DFT results

As measured, unstrained TaN (P-6m2) has a volume of 10.78 Å³/atom (diffraction). PBEsol predicts that θ-TaN in #187 (+1.5% [1-100] uniaxial strain) has a volume per atom of 11 Å^3/atom. LDA gives Ba2Mg4Bi3As in #8 a volume per atom of 31 Å^3/atom. PET-OMAD-S (machine-learned potential) predicts that CdZnS2 in #156 has a volume per atom of 22 Å^3/atom. Measurements on ScN (Fm-3m) find a volume of 10.94 Å³/atom (diffraction). PBEsol gives rocksalt ScN in #225 a volume per atom of 11 Å^3/atom. Experimentally, unstrained NbGa3 (I4/mmm) has a volume of 15.65 Å³/atom (293 K, diffraction). PBEsol gives D022 NbGa3 (ε_biax = -0.75% in the (001) plane) a volume per atom of 15 Å^3/atom. PBEsol+SOC predicts that Mo2AsB in #187 has a volume per atom of 13 Å^3/atom. PET-MAD-S 1.6 (machine-learned potential) gives TaWSi4 in #123 a volume per atom of 14 Å^3/atom. Experiment gives TiSi2 (Fddd) at ambient pressure a volume of 14.14 Å³/atom (diffraction). PBEsol gives C54-TiSi2 (pressure: 2 GPa) a volume per atom of 14 Å^3/atom. rSCAN gives B3 BeTe a volume per atom of 23 Å^3/atom. When unstrained Cu2O (Pn-3m) is measured, the volume is 12.97 Å³/atom (diffraction). PBEsol predicts that cuprite Cu2O (ε_biax = +1% in the (001) plane) has a volume per atom of 13 Å^3/atom. PBE predicts that Ge3Si in #115 has a volume per atom of 23 Å^3/atom. When unstrained ZnS (F-43m) is measured, the volume is 19.84 Å³/atom (diffraction). PBE+D3 gives zincblende ZnS in #216 (+2% [110] uniaxial strain) a volume per atom of 19 Å^3/atom. PBEsol predicts that Ga2AlN3 in #156 (ε_biax = +1% in the (0001) plane) has a volume per atom of 11 Å^3/atom. PBEsol predicts that Sc2AlN3 in #139 has a volume per atom of 10 Å^3/atom. When unstrained Cd (P63/mmc) is measured, the volume is 21.59 Å³/atom (diffraction). PET-OMAD-S (machine-learned potential) predicts that hcp Cd in P63/mmc (-0.75% biaxial strain in the (10-10) plane) has a volume per atom of 21 Å^3/atom. As measured, RbBr (Fm-3m) has a volume of 40.65 Å³/atom (diffraction). LDA predicts that B1 RbBr has a volume per atom of 38 Å^3/atom.